Calculated properties

formula; space group; case; method; remark; result; expt.
In3PAs2; I-4m2; (100) surface, 4.3 Å film; rev-vdW-DF2; -; calculated band gap Eg 1.45 eV; bulk In3PAs2 (alloy, F-43m): band gap 0.7 eV (0 K, transmission edge and photoluminescence)
Li4CuAgAu2O4; Fmm2; -; DFT-PBEsol; -; ΔH_mix relative to Li₂AgAuO₂ (Fmmm) and Li₂CuAuO₂ (Fmmm) 7.746 meV/atom; -
PtSeTe; P3m1; (11-20) surface, 3.9 Å film; DFT-PBE; -; specific surface energy 0.47 J m-2; -
S4 Sn1 Sr2; Ama2, #40; neutral missing Sr atom (7-fold site), 28-atom supercell, referenced to the pure elements; MS2; doubtful: it includes the strain energy of another functional's geometry; formation enthalpy 6.30 eV; -
Cu₂O (dicopper oxide); Pn3̄m, #224; (111)-oriented surface, film thickness 5.0 Å; DFT-PBE; -; E_vac − E_VBM 5.24 eV; ionisation energy 5.78 eV ((111) face, 90 K, 6 eV laser photoemission)
Al2 Ga1 P3; Imm2, #44; (010)-oriented surface, film thickness 17.4 Å; DFT (LDA); -; E_vac − E_VBM 5.61 eV; -
InN (indium(III) nitride); -; (101̄0)-oriented surface, film thickness 12.2 Å; DFT-r2SCAN; -; "average distance from each atom to its closest neighbor 2.115 angstrom; slab thickness between the outermost nuclei 10.25 angstrom; minimum atomic pair distance r_min 2.044 angstrom"; -
Al4Te2SeS; P3m1; Ge substituting for Al (site 2 of 4), 1 in 16; PBEsol+D3; -; calculated ε(lowest unoccupied) − ε(highest occupied) 0.000 eV; -